First-principles data

Hg3SnS4 (P-43m); HSE; atomic volume: 27.8 Å^3/atom
Pt3Pd5V4 (C2), +4.5% biaxial strain in the (001) plane; r²SCAN; distance from vanadium to the furthest atom in its first coordination sphere: 3.017 angstrom; out-of-plane strain normal to (001): -4.943 %
β-Cr2N (P-31m), +3% uniaxial strain along [1-100]; GGA-PBEsol; atomic volume: 9.5 Å^3/atom; vs lab value: unstrained Cr2N (P-31m): volume = 9.97 Å³/atom (diffraction)
Ba3Bi2O7 (I4/mmm); GGA-PBEsol; atomic volume: 17.4 Å^3/atom
Rb3RhH6 (Fm-3m), at 3 GPa; DSH; calculated bandgap: 6.27 eV
Mo3WS7Te (P3m1); HSE06+D3(BJ); calculated bandgap: 0.80 eV
BaSr2Bi2O6 (I4/mmm); r2SCAN+D3(BJ)-ATM; E_form: -2.18 eV/atom
InPd3 (Pm-3m); LDA; atomic volume: 15.2 Å^3/atom